Simulation summary

wurtzite ZnSe, initial structure: wurtzite | HSE06@PBE | theoretical band-gap energy: 2.4 eV [expt.: band gap = 2.8 eV (wurtzite, 300 K, direct)]
AlCu (space group P-6m2) | r2SCAN | volume per atom: 13 Å³/atom [expt.: AlCu (C2/m): volume = 14.03 Å³/atom (diffraction)]
TaNbN2 (space group C2/m) | r2SCAN | d_min(N–first shell): 2.065 Å | maximum distance from N to its first-shell neighbors: 2.369 Å
ordered W₀.₅Mo₀.₅O₃ (space group P2₁), uniaxial strain ε = +3% along [100] | PBEsol | maximum distance from O to its first-shell neighbors: 1.998 Å | mean strain normal to the load axis: -0.998 %
ordered Mg₀.₅Cd₀.₅S₀.₂₅Se₀.₂₅Te₀.₅ (space group Pmm2), (001) in-plane biaxial strain of -0.5% | r2SCAN | maximum distance from Mg to its first-shell neighbors: 2.772 Å | out-of-plane strain normal to (001): 0.724 %
Si₂CGe (space group P-4m2), (001) in-plane biaxial strain of +1% | r2SCAN | DOS within ~0.2 eV of E_F: 0.086 states/eV per atom | energy relative to the unstrained structure: 2.032 meV per atom | mean biaxial stress (tension positive): 2.290 GPa
zinc-blende BP, (110) in-plane biaxial strain of -1.2% | GW (G0W0@PBE) | theoretical minimum direct energy gap: 4.143 eV [expt.: BP (F-43m): smallest direct gap = 4.25 eV (film, photo- and electroreflectance)]
Ca₂ZrSnO₆ (space group P4/mmm) | PBEsol (remark: doubtful) | harmonic average of the effective mass of holes over crystal directions: 1.376 m0
W₂CoAg (space group Pmmm), keeping the Ru₂CoAg lattice | LAK | magnetization M: 0.4 μB/atom
ordered Cs₀.₅Na₀.₅GeBr₃ (space group Pm) | r2SCAN | density ρ: 3.650 g/cc | average nearest-neighbor distance: 2.660 Å | lattice parameter a: 6.221 Å | b-axis lattice constant: 7.556 Å | lattice parameter c: 8.026 Å | conventional-cell β: 109.7 °
monoclinic Ga₂O₃, uniaxial strain ε = +1% along [010] | GFN1-xTB (tight binding) | energy relative to the unstrained structure: 0.527 meV per atom | uniaxial stress (tension positive): 1.507 GPa
HfZrNbN₃ (space group P-3m1) | PET-OMat-S (machine-learned potential) | bulk elastic modulus: 257 GPa